First-principles data

At the GGA-PBEsol level, the (11-20) surface of TlInS2-III (P63/mmc) (7.7 Å film) shows an ionization energy of 5.36 eV.
According to GGA-PBE, ordered Hf0.5Ti0.5O2 (P21/m) (remark: doubtful: it includes the strain energy of another functional's geometry) has a formation energy of -3.16 eV/atom. Experimentally, HfTiO4 (orthorhombic alpha-PbO2 type, disordered, Pbcn) has a formation enthalpy of -2034 kJ/mol (powder, 298 K, oxide-melt solution calorimetry with tabulated oxide enthalpies).
At the HSE06 hybrid DFT level, AlGa2As2Sb(11-20) (P3m1) (6.2 Å film) shows an ionization energy of 5.43 eV.
At the DFT-LDA level, a (11-20) surface slab of titanium monosulfide (about 8 Å thick, with Se for the outermost S) shows a net magnetic moment of 0.20 μB/atom.